crystal & symmetry & expt. & method & mean atomic volume [Å^3/atom] \\
\hline
C$_{4}$Mg$_{3}$N$_{8}$Zn & R$\bar{3}$m & - & HSE06 & 10.9 \\
CaYPt2 & P4/mmm & - & PBEsol & 20.5 \\
AsU & Fm$\bar{3}$m & volume = 23.96 Å³/atom (diffraction) & PBEsol & 23.0 \\
K5H3F2 & C2/m & - & PBEsol & 20.1 \\
Ga$_{2}$S$_{4}$Sr & I422 & - & PET-OMat-S (machine-learned potential) & 24.3 \\
Ga$_{2}$GeSnY$_{3}$ & Cm & - & r²SCAN & 23.4 \\
Ni$_{2}$PdSn$_{4}$ & R$\bar{3}$m & - & PBEsol & 18.8 \\
Au$_{2}$EuGe$_{2}$SrZn$_{4}$ & Amm2 & - & PBEsol & 19.6 \\
Cu$_{2}$MgO$_{3}$ & Pmmn & volume = 9.94 Å³/atom (diffraction) & PET-OMat-S (machine-learned potential) & 10.4 \\
AsGa$_{6}$In$_{2}$P$_{3}$Sb$_{4}$ & Fmm2 & - & PET-OMat-S (machine-learned potential) & 27.1 \\
Cl$_{4}$Cs$_{2}$I$_{2}$Ta & I4/mmm & - & r²SCAN & 35.9 \\
CdHK$_{2}$Sb & P2$_{1}$/m & - & vdW-DF2 & 31.3 \\
InIr$_{2}$W & P4/mmm & - & PBEsol & 15.6 \\
AsPd$_{2}$Ru$_{2}$Sb & P$\bar{4}$m2 & - & PBEsol & 16.9 \\
Ca$_{2}$CdSb$_{2}$ & Cmc2$_{1}$ & Ca2CdSb2 (Pnma): volume = 29.25 Å³/atom (120 K, diffraction) & PBEsol & 28.5 \\
Hf$_{2}$S & P$\bar{3}$m1 & - & PET-MAD-S 1.6 (machine-learned potential) & 19.3 \\
CuPd$_{3}$Zn & Cmcm & - & PET-OMat-S (machine-learned potential) & 14.3 \\
Bi$_{4}$CsKMg$_{4}$Na$_{2}$ & I4mm & - & PET-MAD-S 1.6+D3(BJ) (machine-learned potential) & 32.8 \\
BeHgS$_{2}$ & Pmn2$_{1}$ & - & PET-OMat-S (machine-learned potential) & 19.7 \\
Cu3SnO4 & I4mm & - & r²SCAN+D3(BJ) & 14.1 \\
Mg$_{4}$OSe$_{3}$ & Pm$\bar{3}$m & - & r²SCAN & 18.0 \\
Be$_{2}$Hg$_{3}$Te$_{10}$Zn$_{5}$ & Pm & - & r²SCAN & 29.3 \\
Ca$_{2}$GaPt$_{2}$Sn$_{3}$ & Cm & - & r²SCAN & 21.9 \\
Ge$_{3}$SSn$_{2}$Te$_{4}$ & Cm & - & r²SCAN & 29.9 \\
AsClSe & P3m1 & - & HSE06+D3(BJ) & 22.9 \\
AgAu$_{4}$In$_{4}$Pd$_{3}$ & P3m1 & - & r²SCAN & 18.0 \\
CaRhSb$_{2}$ & P4/nmm & - & PBEsol & 23.1 \\
orthorhombic BaS$_{3}$V & - & volume = 21.73 Å³/atom (diffraction) & MACE-MPA-0 (machine-learned potential) & 22.1 \\
Ti8CuNi2Pt & I4/mmm & - & HSE12s & 15.0 \\
Ge$_{4}$Hf$_{2}$O$_{16}$TiZr & Pmm2 & - & PBEsol & 10.8 \\
RbK2OCl & P4/mbm & - & PBEsol & 27.5 \\
CuInPt$_{2}$ & P4/mmm & - & r²SCAN & 15.5 \\